When a sheet of Zr2Se3Te (on the lattice of W2Se3Te) is calculated with hybrid DFT (HSE06), the calculated E<sub>g</sub> is 0.00 eV.
We ran DFT-PBEsol on trigonal strontium zinc antimonide SrZn<sub>2</sub>Sb<sub>2</sub> (P-3m1, no. 164) (at 4 GPa) and found that its cell length a is 4.378 angstrom, its unit-cell parameter c is 7.386 angstrom, its theoretical density is 6.256 g/cm^3, its average nearest-neighbour interatomic distance is 2.746 angstrom, its shortest Zn–neighbor distance in the first coordination shell is 2.632 angstrom and its largest Zn–ligand distance in the first coordination shell is 2.714 angstrom. Experimentally, SrZn2Sb2 (P-3m1) at ambient pressure has a = 4.5, c = 7.716 Å (polycrystal, powder X-ray diffraction).
When ZrWTe8 (P422) is calculated with PET-MAD-S 1.6 (machine-learned potential), the elastic constant C<sub>44</sub> is 8.36 GPa.
When tetragonal ordered PbS<sub>0.5</sub>Te<sub>0.5</sub> (P4/mmm, no. 123) is calculated with PET-MAD-S 1.6 (machine-learned potential), the mean atomic volume is 31.1 Å³ per atom.